DFT results

HSE06 gives Cs2Sn2O3 in No. 166 a computed E_gap of 1.58 eV.
HSE06 gives CdClF in P4/nmm a computed E_gap of 3.88 eV.
HSE06 gives Sr18Dy7Ga5O36 in P-3 (remark: 4f levels left out) a computed E_gap of 5.03 eV.
r2SCAN predicts that Mn4Ni5As4 in No. 215 has a computed E_gap of 0.00 eV.
r2SCAN+D4 predicts that (HNO3)2(Cl2) in P21/c has a computed E_gap of 3.13 eV.
r2SCAN+rVV10 predicts that Gd(OH)2Cl in P4mm has a computed E_gap of 3.13 eV.
r2SCAN predicts that AgBa2O3 in No. 71 has a computed E_gap of 0.20 eV.
r2SCAN+rVV10 predicts that CaPb2As2 in No. 166 has a computed E_gap of 0.00 eV.
HSE06 predicts that Ac2MgTiO6 in No. 148 has a computed E_gap of 4.91 eV.
HSE06 gives tin(II) selenide (SnSe) in No. 156 a computed E_gap of 0.00 eV. In the lab, SnSe (orthorhombic layered, Pnma) shows a band gap of 0.98 eV (80 K, optical absorption).
PBE predicts that U4ZrC3 in No. 166 has a computed E_gap of 0.00 eV.
HSE06 gives TlPrTe2 in No. 166 (remark: 4f levels left out) a computed E_gap of 0.95 eV.